Simulation summary

Compound  Symmetry  System  Functional  Remark  Result  experimental value
Nb2GaN  P63/mmc  -  PET-OMAD-S (machine-learned potential)  -  volume 13.8 Å³ per atom  -
tetragonal CrNi6Sb  P4/mmm, no. 123  Fe_Ni defect (next to 2 Cr, 8 Ni and 2 Sb), 1 in 24  PBEsol  doubtful  substitution energy 0.03 eV  -
MoGeO4  I41md  -  PBEsol  -  bulk modulus 226 GPa  -
La2Zn4Ge2CN  C2/m  -  PBEsol  -  formation energy -0.35 eV per atom  -
trigonal La2Pd3NiGa2  P3m1, no. 156  neutral Ga_Pd defect (site 1 of 3), 32-atom cell  r2SCAN+rVV10  -  density of states within about 0.4 eV of the Fermi level 0.594 states/eV per atom  -
rhombohedral LiSr3NbO6  R-3c, no. 167  Pt_Li defect, 1 in 4  RS-DDH  -  calculated widest gap near the Fermi level 3.190 eV; calculated gap between filled and empty levels 3.190 eV; net spin moment of the cell 1 μB; largest spin moment on one atom 0.681 μB  -
orthorhombic TiRu3P2(010) surface  Pmc21, no. 26  13.6 Å film  r2SCAN  -  surface energy 2.33 J/m²  -
triclinic V9Zn2Si16  P1, no. 1  close pair  HSE06  doubtful: it includes the strain energy of another functional's geometry  interaction energy of the pair (negative for attraction) 0.148 eV  -
VMoSi  P-62m  -  r2SCAN  -  lattice constant a 6.634 Å; lattice constant c 3.229 Å; density 7.082 g/cm³; mean distance to the nearest neighbour 2.465 Å; shortest distance between two atoms 2.351 Å  -
monoclinic Ca3Nb2O8  C2/m, no. 12  -  RS-DDH  -  calculated band gap 6.56 eV  -
Ta2NbVN4  Pmm2  C substituting for N (next to 1 Nb, 3 Ta and 2 V), 1 in 16  PBEsol  -  density of states within about 0.4 eV of the Fermi level 0.265 states/eV per atom  -
orthorhombic Ti2NbSn  Ama2, no. 40  -  r2SCAN+SOC  -  density of states within about 0.4 eV of the Fermi level 1.288 states/eV per atom  -
rhombohedral KClF2  R-3m, no. 166  -  PBEsol  -  mean electron effective mass 1.28 electron masses  -
trigonal MoN  P3m1, no. 156  Si_Mo defect, 1 in 18  r2SCAN  -  density of states within about 0.4 eV of the Fermi level 0.507 states/eV per atom  -
ZrNb2Te6  C2/m  -  rVV10  -  volume 28.6 Å³ per atom  -
tetragonal ordered Ta0.5Nb0.5W  P4/mmm, no. 123  Hf_Ta defect, 1 in 8  r2SCAN+SOC  -  density of states within about 0.4 eV of the Fermi level 0.797 states/eV per atom  -
CdHg2SeTe2  Cm  neutral Cd interstitial, 36-atom cell  PBEsol  -  largest shift of a host atom 0.153 Å  -
orthorhombic ordered Cd0.25Zn0.75Se  Pmm2, no. 25  neutral Zn_Cd defect, 32-atom cell, from the pure elements  SevenNet-0 (machine-learned potential)  -  formation energy -0.19 eV  -
trigonal RbGeVCl6  P312, no. 149  -  HSE06  -  net magnetic moment 0.22 μB per atom  -
orthorhombic ZrIrCu(100) surface  Cmcm, no. 63  6.3 Å film  MACE-MPA-0 (machine-learned potential)  -  surface energy 1.77 J/m²  -
Ag3AuSe2  R32  -  MS-B86bl  doubtful: it includes the strain energy of another functional's geometry  formation energy 0.00 eV per atom  Ag3AuSe2 (I4132): formation enthalpy -77 kJ/mol (at 298 K, by galvanic cell measurements)
tetragonal MnPtNi2N  P4/mmm, no. 123  Cd_Mn defect, 1 in 8  r2SCAN  -  density of states within about 0.4 eV of the Fermi level 0.699 states/eV per atom; spin polarisation near the Fermi level -25.13 %; net spin moment of the cell 10.29 μB; largest spin moment on one atom 3.537 μB  -
hexagonal TaSn2  P6222, no. 180  -  PBEsol  -  density of states within about 0.2 eV of the Fermi level 0.504 states/eV per atom  -
CoCrO4  Cmcm  (110) surface, 8.9 Å film  HSE12s  -  net magnetic moment 0.67 μB per atom  -